formula	space group	system	experimental value	theory	remark	result
Al2 Ca1 Mn2 O7	C2/c, No. 15	-	-	PBE+U	-	formation energy -2.73 eV per atom
Al	Fm-3m	-	volume 16.60 Å³/atom (diffraction)	rSCAN	-	cell volume per atom 15.9 Å3/atom
InGaSbCl	P3m1	-	-	rev-vdW-DF2	-	a 3.710 angstrom; unit cell dimension c 20.10 angstrom; mass density 4.737 g/cc; avg. NN distance r_NN 2.736 angstrom
ZrSi5C6	P3m1	-	-	PBEsol	-	average electron effective mass 0.77 m_0
La1 Lu1 S3	C2/m, No. 12	-	-	r2SCAN+D3(BJ)	-	theoretical E_g (direct) 2.524 eV
K2VNbO6	Fm-3m	-	-	PBEsol	-	mass density 4.509 g/cc; avg. NN distance r_NN 2.072 angstrom; a 7.767 angstrom; mean K-site bond distance (CN = 12) 2.746 angstrom
CuAgCl2	P-4m2	at 4 GPa	-	MACE-MPA-0 (machine-learned potential)	doubtful: it relaxed to a cell whose proportions differ from the given one's by over 8%	cell volume per atom 21.5 Å3/atom
Fe1 S2 Sb1 Te2	P-6m2, No. 187	-	-	PBEsol	-	magnetization M 0.23 Bohr magnetons per atom